{"compound": "Cs4PbCl6", "space_group": "R-3c", "method": "r2SCAN+rVV10", "remark": "without LO-TO splitting", "highest optical phonon frequency at Γ [cm-1]": 200}
{"compound": "CsCuC2", "space_group": "#131", "method": "DFT-r2SCAN", "remark": "without LO-TO splitting", "highest optical phonon frequency at Γ [cm-1]": 1982, "experiment": "highest zone-centre phonon 1945 cm⁻¹ (powder, Raman)"}
{"compound": "AgCd2AlS4", "space_group": "#121", "method": "DFT-r2SCAN", "remark": "without LO-TO splitting", "highest optical phonon frequency at Γ [cm-1]": 428}
{"compound": "In6AsO12", "space_group": "#148", "method": "DFT-r2SCAN", "remark": "without LO-TO splitting", "highest optical phonon frequency at Γ [cm-1]": 669}
{"compound": "NaCaBe2(BO3)2F", "space_group": "#9", "method": "DFT-r2SCAN", "remark": "without LO-TO splitting", "highest optical phonon frequency at Γ [cm-1]": 1301}
{"compound": "Rb3BAs2", "space_group": "#15", "method": "r2SCAN+rVV10", "remark": "without LO-TO splitting", "highest optical phonon frequency at Γ [cm-1]": 998}
{"compound": "Sr2TiIrO6", "space_group": "#12", "method": "DFT-r2SCAN", "remark": "without LO-TO splitting", "highest optical phonon frequency at Γ [cm-1]": 813}
{"compound": "KZnP", "space_group": "#194", "method": "DFT-r2SCAN", "remark": "without LO-TO splitting", "highest optical phonon frequency at Γ [cm-1]": 323}
{"compound": "BaSrAs4", "space_group": "#6", "method": "r2SCAN+rVV10", "remark": "without LO-TO splitting", "highest optical phonon frequency at Γ [cm-1]": 247}
{"compound": "Ca2Ga2O2Se3", "space_group": "P-3m1", "method": "r2SCAN+rVV10", "remark": "without LO-TO splitting", "highest optical phonon frequency at Γ [cm-1]": 756}
{"compound": "NiN2Se2", "space_group": "#12", "method": "r2SCAN+rVV10", "remark": "without LO-TO splitting", "highest optical phonon frequency at Γ [cm-1]": 2395}
{"compound": "perovskite calcium metaplumbate", "method": "DFT-r2SCAN", "remark": "has imaginary modes; without LO-TO splitting", "highest optical phonon frequency at Γ [cm-1]": 601}
{"compound": "cubic nickelous oxide", "method": "r2SCAN+U", "remark": "without LO-TO splitting", "highest optical phonon frequency at Γ [cm-1]": 395, "experiment": "highest zone-centre phonon 399 cm⁻¹ (at room temperature, by infrared reflectivity, on a single crystal)"}
{"compound": "gold monosulfide", "space_group": "#12", "method": "r2SCAN+rVV10", "remark": "without LO-TO splitting", "highest optical phonon frequency at Γ [cm-1]": 349}
{"compound": "BaGa4O7", "space_group": "P63/m", "method": "DFT-r2SCAN", "remark": "without LO-TO splitting", "highest optical phonon frequency at Γ [cm-1]": 819}
{"compound": "dicesium plutonyl tetrachloride", "space_group": "#12", "method": "r2SCAN+rVV10", "remark": "without LO-TO splitting", "highest optical phonon frequency at Γ [cm-1]": 941}